{"formula": "TiMo", "sg": "Cmmm", "case": "(010) surface, 9.3 Å film", "xc": "PBE", "surface energy σ [J/m2]": 2.15}
{"formula": "diamond (carbon)", "case": "(111) surface plane, H-terminated 12.3 Å slab", "xc": "PBEsol", "valence band maximum below the vacuum level [eV]": 3.55}
{"formula": "NbIrSi", "sg": "Pnma", "case": "(001) surface, 14.5 Å film", "xc": "PBEsol", "mean density of states in a window of roughly ±0.2 eV centred on E_F [states/eV per atom]": 0.649}
{"formula": "scandium(III) telluride", "sg": "R-3m, rhombohedral", "case": "ultrathin sheet, 3 monolayers", "xc": "r²SCAN+rVV10", "valence band maximum below the vacuum level [eV]": 5.49}
{"formula": "Cd2HgSeTe2", "sg": "P3m1, trigonal", "case": "bismuth substituting for selenium, 1/4 substitution", "xc": "LAK", "theoretical gap between the highest occupied and lowest unoccupied levels [eV]": 0.000}
{"formula": "PbSnO2", "sg": "P4/nmm", "case": "sheet, 4 layers", "xc": "rev-vdW-DF2", "electron affinity χ [eV]": 4.03}
{"formula": "In2PSb", "sg": "R3m, rhombohedral", "case": "neutral antimony on the phosphorus site, supercell size: 28 atoms", "xc": "SCAN", "mean density of states in a window of roughly ±0.4 eV centred on E_F [states/eV per atom]": 0.034}
{"formula": "magnesium germanium arsenide", "sg": "I-42d, tetragonal", "case": "(110) surface plane, 8.4 Å thick film", "xc": "HSE06", "electron affinity χ [eV]": 4.13}
{"formula": "CoCuSi2", "sg": "Pmc21, orthorhombic", "case": "(010) surface plane, 16.9 Å thick film", "xc": "MACE-MPA-0 (machine-learned potential)", "surface energy σ [J/m2]": 1.43}
{"formula": "tantalum pentoxide", "sg": "Cmmm, orthorhombic", "case": "(100) surface plane, 5.8 Å thick film", "xc": "PBE", "surface energy σ [J/m2]": 0.63}
{"formula": "tetragonal lanthanum dicarbide", "sg": "I4/mmm, tetragonal", "xc": "PBE", "lattice constant a [Å]": 3.948, "unit cell dimension c [Å]": 6.574, "measured": "a = 3.94, c = 6.572 Å (body-centred tetragonal)"}
{"formula": "hcp yttrium", "case": "neutral native yttrium interstitial, supercell size: 36 atoms", "xc": "PBEsol", "max. displacement of host atoms [Å]": 0.395}
{"formula": "NbRuCoAl", "sg": "P4mm, tetragonal", "case": "(110) surface plane, 4.3 Å thick film", "xc": "PBE", "theoretical E_gap [eV]": 0.00}
{"formula": "SrCu2N2", "sg": "P2/m, monoclinic", "case": "(110) surface plane, 7.5 Å thick film", "xc": "PBEsol", "mean density of states in a window of roughly ±0.2 eV centred on E_F [states/eV per atom]": 0.669}
{"formula": "Mg3ZnSe3S", "sg": "Amm2, orthorhombic", "xc": "PBEsol", "ε(0)": 20.9}
{"formula": "MgZn3O4", "sg": "P3m1, trigonal", "case": "(11-20) surface plane, 4.9 Å thick film", "xc": "PBEsol+D3(BJ)", "electron affinity χ [eV]": 3.75}
{"formula": "BeGePAs", "sg": "R3m", "case": "S substituting for As, 25% S", "xc": "PBEsol", "mean density of states in a window of roughly ±0.4 eV centred on E_F [states/eV per atom]": 0.148}
{"formula": "manganese aluminum germanide", "case": "(100)-oriented film, approximately 10 Å thick, with Cr on the outermost Mn sites", "xc": "PBE+rVV10L", "mean density of states in a window of roughly ±0.2 eV centred on E_F [states/eV per atom]": 0.539, "spin polarization near E_F [%]": -10.90, "maximum local spin moment [μ_B]": 2.511}
{"formula": "rutile NiF2", "sg": "P42/mnm", "case": "Au substituting for Ni, 1 in 8", "xc": "PBEsol", "remark": "not the ground state", "ΔE_sub [eV]": 3.46}
{"formula": "ZrTi3O8", "sg": "Cmmm, orthorhombic", "case": "(100) surface plane, 9.7 Å thick film", "xc": "LDA", "⟨d_NN⟩ [Å]": 1.879, "z_max − z_min of the slab's atomic positions [Å]": 9.004, "shortest interatomic distance [Å]": 1.773}
{"formula": "W4S3O5", "case": "neutral oxygen vacancy (site 4 of 4) in a sheet, 36-atom host supercell, chemical potentials taken from the elemental phases", "xc": "LDA", "remark": "doubtful: it includes the strain energy of another functional's geometry", "E_form [eV]": 5.05}
{"formula": "SnGe2SeTe2", "sg": "P3m1", "case": "In substituting for Ge (next to 6 Te), 1 in 8", "xc": "LDA", "lattice constant a [Å]": 4.152, "unit cell dimension c [Å]": 10.33, "average distance from the impurity site to the 6 nearest atoms [Å]": 3.021, "change in cell volume per atom [%]": 0.162}
{"formula": "zinc-blende CdTe", "sg": "F-43m", "xc": "bond-order (force field)", "mean atomic volume [A^3/atom]": 34.1, "measured": "volume 34.01 Å³/atom (diffraction)"}
{"formula": "perovskite YTiO3", "case": "(001) surface plane, 10.4 Å thick film", "xc": "PBEsol", "remark": "doubtful: it includes the strain energy of another functional's geometry", "surface energy σ [J/m2]": 1.35}
{"formula": "PdNiGeSi", "sg": "P21/m, monoclinic", "xc": "r2SCAN", "mean density of states in a window of roughly ±0.4 eV centred on E_F [states/eV per atom]": 0.321}
{"formula": "TiO2", "case": "(110) film, about 10 Å thick, with Se for the outermost O", "xc": "HSE03", "theoretical E_gap [eV]": 0.00}
{"formula": "MnFeCoNi", "sg": "Pmm2, orthorhombic", "case": "(110) surface plane, 4.0 Å thick film", "xc": "MEAM (force field)", "surface energy σ [J/m2]": 1.87}
{"formula": "K2PtSi2", "sg": "P-3m1, trigonal", "case": "(11-20) surface plane, 8.6 Å thick film", "xc": "PET-OMat-S (machine-learned potential)", "remark": "doubtful: the cells may differ in a second way, such as a distortion that only some of them made, so their differences needn't come from the stated change", "surface energy σ [J/m2]": 0.17}
{"formula": "BC8 germanium", "case": "(110) surface plane, H-terminated 7.4 Å slab", "xc": "PBE", "electron affinity χ [eV]": 3.93}
{"formula": "Ti5Al2C3 MAX phase", "case": "neutral interstitial oxygen, supercell size: 40 atoms", "xc": "LDA", "max. displacement of host atoms [Å]": 0.125}
{"formula": "BaSrPt2As2", "sg": "P-3m1, trigonal", "xc": "PBE", "remark": "doubtful", "mean density of states in a window of roughly ±0.4 eV centred on E_F [states/eV per atom]": 0.489}
{"formula": "γ-aluminum hydride", "case": "(010) surface plane, 11.0 Å thick film", "xc": "PBEsol", "electron affinity χ [eV]": 3.44}